{"compound": "InAlP2", "space_group": "P-4m2", "system": "+2% biaxial strain in the (001) plane", "method": "GLLB-SC", "calculated bandgap energy [eV]": 2.5, "experimental value": "Al0.5In0.5P (alloy, F-43m): smallest direct gap 2.61 eV (film, 6e+17 carriers per cm³, p-type cladding layer in laser structure, photoreflectance)"}
{"compound": "InS", "system": "two-dimensional crystal", "method": "SCAN", "calculated bandgap energy [eV]": 2.3}
{"compound": "WMoO4", "space_group": "Cm", "system": "at 4.5 GPa", "method": "PBE0@PBE", "calculated bandgap energy [eV]": 2.2}
{"compound": "BaSe", "space_group": "Fm-3m", "system": "on the lattice of BaS", "method": "GW (G0W0 from LDA)", "calculated bandgap energy [eV]": 2.7, "experimental value": "unstrained BaSe (Fm-3m): band gap 3.7 eV"}
{"compound": "GeAsSe", "system": "sheet", "method": "DFT-PBEsol", "calculated bandgap energy [eV]": 1.9}
{"compound": "Mg2CdPAs", "space_group": "P3m1", "system": "-1.2% biaxial strain in the (0001) plane", "method": "RPBE+D3", "calculated bandgap energy [eV]": 0.6}
{"compound": "Nb5C2N3", "space_group": "R-3m", "system": "-1.2% biaxial strain in the (0001) plane", "method": "DFT-PBE", "calculated bandgap energy [eV]": 0.0}
{"compound": "Mo4Se5Te3", "space_group": "Pm", "system": "-1.5% biaxial strain in the (001) plane", "method": "r2SCAN+D3(BJ)-ATM", "calculated bandgap energy [eV]": 1.0}
{"compound": "Ni4GeSi3", "space_group": "Pm", "system": "+3.38% shear strain between [001] and [100]", "method": "DFT (LDA)", "calculated bandgap energy [eV]": 0.0}
{"compound": "InGaAl2S5O", "space_group": "P1", "system": "+3% biaxial strain in the (001) plane", "method": "hybrid DFT (HSE06)", "calculated bandgap energy [eV]": 2.0}
{"compound": "SrGeO3", "space_group": "R32", "system": "at 15 GPa", "method": "DFT (LDA)", "calculated bandgap energy [eV]": 1.6, "experimental value": "SrGeO3 (cubic perovskite, Pm-3m) at ambient pressure: band gap 2.7 eV"}
{"compound": "Sb2Ge2Se2S3", "space_group": "P3m1", "method": "DFT (LDA)", "calculated bandgap energy [eV]": 0.2}
{"compound": "MgGa2S2Se2", "space_group": "C2", "system": "+1.5% biaxial strain in the (001) plane", "method": "HSE06@PBE", "calculated bandgap energy [eV]": 3.2}
{"compound": "W3Mo2N5", "space_group": "Cm", "system": "+1% biaxial strain in the (100) plane, other dimensions held", "method": "DFT-PBEsol", "calculated bandgap energy [eV]": 0.0}
{"compound": "Co2Cu3Al5", "space_group": "P4/mmm", "system": "on the lattice of Pt2Cu3Al5", "method": "DFT-PBE", "calculated bandgap energy [eV]": 0.0}
{"compound": "In2PAs", "space_group": "P3m1", "system": "+3% biaxial strain in the (0001) plane", "method": "TASK", "calculated bandgap energy [eV]": 0.7}